Calculated properties

According to AM05, MoV2C2 [R-3m] has a cell volume per atom of 10.5 A^3/atom. According to rev-vdW-DF2, Hf4SiC2As [P-6m2] has a cell volume per atom of 15.5 A^3/atom. When K2HgSnSe4 (I-42m) is measured, the volume is 28.27 Å³/atom (diffraction). At the r2SCANh level, K2HgSnSe4 [I-42m] shows a cell volume per atom of 29.0 A^3/atom. At the WC level, rhombohedral Ga3RuMg2 [R-3m] shows a cell volume per atom of 16.5 A^3/atom. At the r2SCAN-L level, trigonal AlY3Mg2 [P-3m1] shows a cell volume per atom of 25.4 A^3/atom. According to MACE-MPA-0 (machine-learned potential), orthorhombic AuCaRbS2 [Cmme] has a cell volume per atom of 31.1 A^3/atom. According to r2SCAN meta-GGA, trigonal Fe2Si [P-3m1] (+1% biaxial strain in the (0001) plane) (remark: doubtful) has a cell volume per atom of 10.9 A^3/atom. At the r2SCAN meta-GGA level, rhombohedral Pb2SnIn3Sb3 [R3] shows a cell volume per atom of 30.4 A^3/atom.